Computed values

crystal & symmetry & case & theory & remark & result & experiment \\
\hline
Co$_8$Ni$_2$Pt & C2/m, #12 & - & DFT (PBEsol) & - & calculated band gap 0.0 eV & - \\
HfRuSi & Pnma, #62 & (010) surface plane, thickness t = 4.0 Å & DFT (PBEsol) & - & calculated band gap 0.0 eV & - \\
cubic potassium bismuthate & Pn$\bar{3}$, #201 & $\mathrm{Va_{K}}^{0}$ defect (3-fold site), 60-atom host supercell, chemical potentials taken from the elemental phases & DFT (r2SCAN) & - & E$_f$ 4.9 eV & - \\
KO$_2$Pr & R$\bar{3}$m, #166 & - & DFT (r2SCAN) & - & mean atomic volume 18 Å^3/atom & volume = 17.83 Å³/atom (diffraction) \\
gallium monophosphide & P4$_2$/mnm, #136 & $\mathrm{As_{P}}$ defect, 1 in every 16 substituted & DFT (PBEsol) & - & substitutional energy 0.2 eV & - \\
phosphonium bromide & P4/nmm, #129 & 2D slab, layer count 1 & HSE06+D3 & - & VBM depth below vacuum 7.1 eV & - \\
CuInY$_4$ & P2$_1$/m, #11 & - & DFT (PBEsol) & - & mean atomic volume 26 Å^3/atom & - \\
B$_3$Fe$_4$ & C2/c, #15 & - & DFT (PBEsol) & - & lattice parameter along the a axis 6.355 Å; cell parameter along the b axis 4.924 Å; c 7.540 Å; D$_{calc}$ 7.338 g/cm3; avg. NN distance r$_{NN}$ 1.948 Å; lattice parameter β (conventional cell) 101.1 deg & - \\
L10 AuCu & P4/mmm, #123 & - & DFT (PBEsol) & - & calculated band gap 0.0 eV & - \\
Zr3AlC2 MAX phase & P63/mmc & Sb substituting for Zr (6-fold site), 1 in 18 & hybrid DFT (HSE06) & - & substitutional energy 7.4 eV & - \\
AsPd$_4$Sn$_3$Sr$_2$ & P$\bar{4}$m2, #115 & $\mathrm{Ag_{Pd}}$ defect (site 3 of 3), 1 in every 16 substituted & BEEF-vdW & - & DOS near E$_F$ (about ±0.4 eV) 0.484 states/eV per atom & - \\
Pt$_4$SbSrZn & P$\bar{1}$, #2 & $\mathrm{Va_{Pt}}^{0}$ defect (4-fold site), simulation box of 42 atoms & DFT (PBEsol) & - & DOS near E$_F$ (about ±0.4 eV) 0.315 states/eV per atom & - \\
Ag$_4$Pd$_5$Pt & P4/mmm, #123 & (110) surface plane, thickness t = 7.9 Å & DFT (r2SCAN) & - & avg. NN distance r$_{NN}$ 2.756 Å; film thickness (nucleus to nucleus) 6.097 Å; shortest interatomic distance 2.689 Å & - \\
As$_4$Ga$_4$InSb & Imm2, #44 & (100) surface plane, thickness t = 8.3 Å & r2SCAN+D3(BJ) & - & VBM depth below vacuum 4.9 eV & - \\
S$_4$SnTe & - & $\mathrm{Bi_{Sn}}$ defect in a sheet, 1 in every 12 substituted & r2SCAN+rVV10 & - & vacuum work function 6.2 eV & - \\
GePtZr & P6$_3$mc, #186 & $\mathrm{Sn_{Ge}}$ defect, 1 in every 12 substituted & SCAN+rVV10 & - & DOS near E$_F$ (about ±0.4 eV) 0.246 states/eV per atom & - \\
FeRuAg2O8 & I-4 & - & MACE-MPA-0 (machine-learned potential) & - & maximum zone-centre vibrational frequency of the computational cell 753.9 cm^-1 & - \\
InGaAl4Se6 & Cm & - & SevenNet-0+D3(BJ) (machine-learned potential) & - & mean atomic volume 25 Å^3/atom & - \\
In$_{2}$GaAlO$_{6}$ & No. 148 & - & DFT (PBEsol) & - & lattice parameter along the a axis 5.258 Å; c 13.20 Å; D$_{calc}$ 6.659 g/cm3; avg. NN distance r$_{NN}$ 1.959 Å; average bond length from In to its 3 closest atoms 2.082 Å & - \\
GeNSr$_2$Zn & P2$_1$/m, #11 & (010) surface plane, thickness t = 7.5 Å & r2SCAN+D3(BJ)-ATM & - & vacuum work function 2.9 eV & - \\
CaI$_4$Li$_2$ & C2/m, #12 & - & DFT-LDA & doubtful: it includes the strain energy of another functional's geometry & ΔE$_f$ -1.7 eV atom⁻¹ & - \\
BaHgS$_4$Sn & Ama2, #40 & $\mathrm{Va_{Hg}}^{0}$ defect, 28-atom host supercell, chemical potentials taken from the elemental phases & DFT (r2SCAN) & - & E$_f$ 3.2 eV & - \\
CaCu$_2$S$_4$Si & I$\bar{4}$2m, #121 & $\mathrm{Va_{Si}}^{0}$ defect, simulation box of 32 atoms & DFT (r2SCAN) & - & mean radial displacement of the defect's first coordination shell (positive outward) 0.171 Å; maximum host-atom displacement Δr$_{max}$ 0.835 Å & - \\
Ba$_2$BiO$_6$Ta & R$\bar{3}$, #148 & $\mathrm{Nb_{Bi}}$ defect, 1 in every 4 substituted & AM05 & - & M$_{tot}$ per cell 1.999 μB; maximum spin magnetic moment on a single atom 1.175 μB & - \\